| Compound | Space group | System | Theory | Remark | Result | experiment |
|---|---|---|---|---|---|---|
| BaZnGa | P63/mmc | - | PBEsol | - | near-Fermi-level density of states (DOS, window half-width ≈ 0.2 eV) 0.876 states/eV per atom; polycrystalline shear modulus in the Voigt-Reuss-Hill approximation 14.40 GPa; isotropic Young's modulus in the Voigt–Reuss–Hill (VRH) scheme 38.38 GPa; c11 62.76 GPa; c12 37.22 GPa; c13 22.41 GPa | - |
| CdMgS2 | Pmn21 | uniaxial strain ∥ [001]: -1.2% | HSE06 | - | calculated direct band gap 3.069 eV | - |
| NiCuAl2 | P3m1 | - | EAM (force field) | doubtful: it relaxed to a cell whose proportions differ from the given one's by over 8% | c44 30.55 GPa; VRH Poisson's ratio 0.337; polycrystalline P-wave velocity 4.760 km s⁻¹; shear sound speed (polycrystalline) 2.363 km s⁻¹; ΘD (elastic) 326.9 K | - |
| Zn3S2Te | I-4m2 | - | PBEsol | doubtful | mean high-frequency relative permittivity 7.281; isotropic average of the lattice thermal conductivity tensor at 300 K 12.12 W/m-K; phonon thermal conductivity κph in the plane normal to c at 300 K 14.11 W/m-K; mean κ_lat of the monoisotopic crystal at T = 300 K 12.84 W/m-K; isotropically averaged refractive index n(λ → ∞) 2.698 | - |
| Hf2SnBiSb2 | Cm | - | PBEsol | - | bulk elastic modulus 93 GPa | - |
| ReSSe | C2/m | - | LDA | doubtful: it includes the strain energy of another functional's geometry | enthalpy of formation -0.23 eV per atom | - |
| RbSrIrH6 | F-43m | - | r2SCAN | - | D_calc 4.962 g/cm^3; average nearest-neighbor distance 1.930 angstrom; unit-cell edge length a 7.921 angstrom; ⟨dNN⟩ (Rb site, 12-fold coordination) 2.817 angstrom | - |
| Hf2MoAl3 | R-3m | - | HSE06 | - | near-Fermi-level density of states (DOS, window half-width ≈ 0.2 eV) 0.471 states/eV per atom | - |
| Sn5MgS4Te2 | P3m1 | constrained to the Cd5MgS4Te2 lattice | r2SCAN | - | near-Fermi-level density of states (DOS, window half-width ≈ 0.4 eV) 0.342 states/eV per atom | - |
| HgZn2SeTe2 | Imm2 | - | PET-MAD-S 1.6+D3(BJ) (machine-learned potential) | - | lowest zone-centre optic mode frequency (negative when imaginary) 31.64 cm^-1 | - |
| Zn2InNO2 | Cmc21 | constrained to the Zn2GaNO2 lattice | r2SCAN | - | average nearest-neighbor distance 1.931 angstrom; ⟨dNN⟩ (In site, 4-fold coordination) 2.061 angstrom | - |
| ZnAl2Se3Te | P1 | - | r2SCAN | - | mean high-frequency relative permittivity 6.058; isotropically averaged refractive index n(λ → ∞) 2.461 | - |
| 3R-MoS2 | R3m | - | rVV10 | - | enthalpy of formation -0.97 eV per atom | MoS2 (P63/mmc): formation enthalpy -276 kJ/mol |
| SnSiO4 | I-4 | at 2.5 gigapascals | PBEsol | - | V/N 15.8 Å³ per atom | - |
| rhombohedral Sb | - | - | HSE12s | without LO-TO splitting | highest phonon wavenumber at q = 0 (without LO–TO splitting) 168 cm^-1 | highest zone-centre phonon 149.2 cm⁻¹ (rhombohedral beta-phase (grey arsenic type), Raman spectroscopy) |
| Pb8SSe6Te | Cmmm | - | vdW-DF-cx | - | calculated band-gap energy 0.41 eV | - |
| CsCl-type TiRu | - | uniaxial strain ∥ [111]: -3% | HSE06 | - | V/N 14.1 Å³ per atom | unstrained TiRu (Pm-3m): volume 14.42 Å³/atom (diffraction) |
| Ge4AsP3 | I4mm | - | PBEsol | - | near-Fermi-level density of states (DOS, window half-width ≈ 0.2 eV) 0.223 states/eV per atom | - |
| HgZn3Te4 | Cm | - | Stillinger-Weber (force field) | - | ΘD (elastic) 190.6 K | - |
| hcp Au | P63/mmc | -1% uniaxial strain along [11-20] | HSE06 | - | near-Fermi-level density of states (DOS, window half-width ≈ 0.2 eV) 0.263 states/eV per atom; mean magnitude of the group velocity on the Fermi surface 14.31 10⁵ m/s | - |
| MgTiPtPd | F-43m | - | SOGGA11 | - | bulk elastic modulus 140 GPa | - |
| GaAl2P3 | I-4m2 | at 0.5 GPa | r2SCAN | - | lowest zone-centre optic mode frequency (negative when imaginary) 103.3 cm^-1; isotropic average of the lattice thermal conductivity tensor at 300 K 47.65 W/m-K; phonon thermal conductivity κph in the plane normal to c at 300 K 53.71 W/m-K; mean κ_lat of the monoisotopic crystal at T = 300 K 48.79 W/m-K | - |
| SrAgCuZn | R3m | - | HSE06 | - | V/N 23.4 Å³ per atom | - |
| SrTiF6 | R-3m | - | r2SCAN+rVV10 | - | hole effective mass (harmonic mean over directions) 2.757 m_0 | - |